First-principles data

tetragonal K2CdGeSe4 [I-42m]
functional: r²SCAN
remark: without LO-TO splitting
ω_max(Γ): 273 cm-1

tetragonal Hf2RuRh [P4/mmm]
functional: PBEsol
θ_D from elastic constants: 279.1 K

LiNbO3-type zinc metagermanate [R3c], strained +3.6% in shear between [1-100] and [11-20]
functional: r²SCAN
minimum optical phonon frequency ω_min at the Γ point (imaginary modes negative): 125.7 cm-1
mean electronic dielectric constant ε_∞: 4.297
mean long-wavelength refractive index: 2.073

ZnBr3 [C2]
functional: HSE06
formation energy per atom: -0.8 eV atom⁻¹

orthorhombic Cs3H2F [Immm], biaxially strained by +1.5% in the (001) plane
functional: r²SCAN
cell length a: 4.454 angstrom
length of lattice vector b: 6.319 angstrom
lattice constant c: 13.12 angstrom
density ρ: 3.774 g/cc
average nearest-neighbor distance: 3.082 angstrom
shortest Cs–X distance (X in the first shell): 3.032 angstrom

In [I4/mmm], -2% uniaxial strain along [001]
functional: PBEsol+D3(BJ)
cell volume per atom: 24 Å³ per atom
experiment: unstrained In (I4/mmm): volume 26.02 Å³/atom (diffraction)

Mg5HgO6 [P4/mmm]
functional: revTPSS
remark: doubtful: it includes the strain energy of another functional's geometry
formation energy per atom: -2.2 eV atom⁻¹

rhombohedral RbAg2YCl6 [R-3]
functional: GW (G0W0@HSE06)
calculated E_g (direct): 5.974 eV

trigonal SrCaCu2As2 [P-3m1]
functional: HSE06
remark: doubtful
calculated energy gap: 0.6 eV

cubic ScHfIrPd [F-43m]
functional: rSCAN
cell volume per atom: 17 Å³ per atom

Ti3In2Al [P4/mmm]
functional: MACE-MPA-0 (machine-learned potential)
incompressibility: 105 GPa

BaCu2Te2 [I4/mmm]
functional: HSE06
cell volume per atom: 26 Å³ per atom

Al5P4As [I-4], at 1.5 GPa
functional: PBEsol
cell volume per atom: 21 Å³ per atom

tetragonal BeZn3S4 [I-42m]
functional: SG4
elastic stiffness coefficient c13: 66.48 GPa
elastic stiffness coefficient c33: 115.3 GPa
elastic stiffness coefficient c44: 52.73 GPa
Hill-averaged Poisson ratio: 0.296
longitudinal sound velocity v_l (polycrystalline): 5.893 km s⁻¹
aggregate shear-wave velocity V_S: 3.170 km s⁻¹

BaCaIrAgN [Imma], -0.5% biaxial strain in the (001) plane
functional: HSE06
remark: without LO-TO splitting
ω_max(Γ): 856 cm-1

SnC [P42/mnm]
functional: GAM
minimum optical phonon frequency ω_min at the Γ point (imaginary modes negative): 75.81 cm-1

cubic MgHfPd2 [Fm-3m], biaxially strained by +3% in the (111) plane
functional: r²SCAN
calculated energy gap: 0.0 eV

CuHgInS3 [P1]
functional: PBEsol
highest zone-center phonon frequency of the computed cell: 319.9 cm-1

tetragonal Mg2Y3Sc [P4/mmm], -3% [100] uniaxial strain
functional: r²SCAN
mean density of states in a window of roughly ±0.2 eV centred on E_F: 1.269 states/eV per atom
strain energy E_s: 2.597 meV atom⁻¹
σ_uniaxial (tensile > 0): -1.122 GPa

hexagonal TiPt2Ga [P6_3/mmc]
functional: HSE06
calculated energy gap: 0.0 eV

monoclinic AuTlBr4 [C2/m]
functional: SCAN
remark: doubtful
harmonic average of the effective mass of holes over crystal directions: 1.258 m₀

monoclinic Sn4PbGeSi2 [Cm], biaxially strained by +3% in the (001) plane
functional: r²SCAN
mean density of states in a window of roughly ±0.2 eV centred on E_F: 0.114 states/eV per atom
strain energy E_s: 14.37 meV atom⁻¹
mean in-plane stress σ_∥ (positive = tensile): 2.445 GPa

rhombohedral In5As4Sb [R3m], -1.5% [11-20] uniaxial strain
functional: PBEsol
strain energy E_s: 1.155 meV atom⁻¹
σ_uniaxial (tensile > 0): -0.902 GPa

monoclinic CdZn2Te3 [Cc]
functional: r²SCAN
cell volume per atom: 31 Å³ per atom